Computed values

B₂AlN₃ (Imm2, No. 44) by SevenNet-l3i5 (machine-learned potential) → bulk elastic modulus 271 GPa
Cu₈O₃S (P4̄2m, No. 111) by DFT-PBEsol → average volume per atom 14.0 Å³ per atom
ordered Sc₀.₅In₀.₅N (R3̄m, No. 166), -1.5% uniaxial strain along [0001] by SevenNet-0 (machine-learned potential) → average volume per atom 12.1 Å³ per atom
TiSiC₂ (P3m1, No. 156) by DFT (r2SCAN) → density 3.553 g/cm3, average nearest-neighbor distance 1.938 angstrom, a 3.189 angstrom, unit-cell parameter c 10.61 angstrom, mean distance d_avg of the 4 nearest atoms from the Ti site 2.008 angstrom
simple cubic elemental antimony by MACE-MPA-0 (machine-learned potential) → bulk elastic modulus 47 GPa [observed: Sb (R-3m): bulk modulus 40.43 GPa (298 K, isothermal)]
ordered ScAl₀.₅Ga₀.₅Sb₂ (P3m1, No. 156) by DFT-PBE (remark: doubtful) → me* 1.05 m0
ScGaAl₄N₆ (Cm, No. 8) by PET-MAD-S 1.6 (machine-learned potential) (remark: without LO-TO splitting) → maximum zone-center phonon frequency (no LO-TO splitting) 790 cm⁻¹
FeNi₂ (Cmmm, No. 65), -1.5% biaxial strain in the (100) plane by DFT-PBE → average volume per atom 11.0 Å³ per atom
ordered Cd₀.₅Zn₀.₅S₀.₇₅Se₀.₂₅ (P3m1, No. 156) by DFT-PBEsol → calculated VBM–CBM gap 0.73 eV
Ge3Sn2Se2Te3 (I4mm), at 2 GPa by PET-OMat-S (machine-learned potential) → average volume per atom 27.2 Å³ per atom
MnFe₂Pd₉ (P4/mmm, No. 123) by AM05 → net spin moment 1.13 μB per atom
scandium(III) nitride (Fm3̄m, No. 225), -2% uniaxial strain along [111] by MACE-MPA-0 (machine-learned potential) → energy difference ΔE with respect to the unstrained lattice 5.898 meV per atom, uniaxial stress σ (positive in tension) -8.189 GPa
ordered Hf₀.₂Zr₀.₈N (Immm, No. 71), at 4 GPa by SevenNet-l3i5 (machine-learned potential) → average volume per atom 12.0 Å³ per atom
yttrium monoaluminate (I4/mcm, No. 140) by DFT-PBE (remark: doubtful) → hole conductivity effective mass (directional harmonic mean) 0.958 m0
barium aluminum niobate (Fm3̄m, No. 225) by MACE-MPA-0 (machine-learned potential) → average volume per atom 13.1 Å³ per atom
marcasite-type ruthenium diantimonide (Pnnm, No. 58), +1% biaxial strain in the (001) plane by TPSS → average volume per atom 21.7 Å³ per atom [observed: unstrained RuSb2 (Pnnm): volume 21.05 Å³/atom (diffraction)]